Computed values

FeCo6Pt [P4/mmm], +1.5% biaxial strain in the (110) plane; DFT-PBE; net magnetization 1.6 μ_B/atom
MgZnCu [Imma], +3.6% uniaxial strain along [100]; DFT-PBE; volume per atom 16 A^3/atom
Hf₆C₅N [#12]; PET-OMat-S (machine-learned potential) (remark: without LO-TO splitting); highest-frequency Γ mode without LO–TO splitting 682 cm-1
Rb2TlSbCl6 [Fm-3m]; PET-OMAD-S (machine-learned potential); E_form -1.3 eV atom⁻¹
In₃P₂As [#156]; DFT-r2SCAN; volume per atom 27 A^3/atom
LiCuB₂Si₂ [#164], at 3 GPa; DFT-PBE; calculated band gap 0.0 eV
LiAsP3O10H [C2]; MACE-MPA-0 (machine-learned potential); volume per atom 17 A^3/atom
LaBiFe₂O₆ [#155]; SCAN; calculated band gap 0.0 eV; vs measured: LaBiFe2O6 (orthorhombic perovskite, Pnma): band gap = 2.17 eV (ceramic, UV-Vis-NIR diffuse reflectance)
K6Mn2O7 [P21/c]; PBE+U; volume per atom 19 A^3/atom
BaHg₂As₂ [#139]; PET-OMAD-S (machine-learned potential); volume per atom 26 A^3/atom
spinel AlV₂O₄ [#227], Fd-3m input geometry; DFT-PBEsol (remark: doubtful); E_form -2.4 eV atom⁻¹
thortveitite (scandium pyrosilicate); PET-OMAD-S (machine-learned potential); volume per atom 11 A^3/atom; vs measured: volume = 11.47 Å³/atom (diffraction)
HfC (hafnium(IV) carbide) [#156]; HSE06@PBE; calculated Eg (direct) 1.393 eV
BaB₂ZrO₆ [#148], ε_biax = -1% in the (0001) plane; optB88-vdW; reciprocal of the direction-averaged inverse hole effective mass 4.149 m₀
AgZnCrF6 [P42nm]; PBE+U; maximum site-projected spin moment 2.930 μ_B
P-aurous bromide, +2.4% (001) biaxial strain, out-of-plane dimension fixed; PBE+D3; calculated band gap 1.6 eV
PbAs₂S₄ [#62], ε_biax = +0.75% in the (010) plane; DFT-PBE; longest S bond length in the first coordination shell 2.519 Å; strain component in the direction normal to (010) -0.182 %
IrPdNi₂Si₄ [#6]; PET-OMat-S (machine-learned potential) (remark: without LO-TO splitting); highest-frequency Γ mode without LO–TO splitting 399 cm-1
CdZnS₂ [#31]; WC; calculated Eg (direct) 1.341 eV
SiGe₅ [#119]; DFT-r2SCAN; volume per atom 22 A^3/atom
2H β-gallium monoselenide; PBE+D3(BJ); volume per atom 25 A^3/atom; vs measured: volume = 24.24 Å³/atom (diffraction)
GaAlN2 [P3m1], +2.4% biaxial strain in the (0001) plane; DFT-PBEsol; εs 10
ZnGeSi₂N₄ [#82]; MACE-MPA-0 (machine-learned potential); volume per atom 12 A^3/atom
SrLaAuSi₃ [#38]; DFT-r2SCAN; E_form -0.7 eV atom⁻¹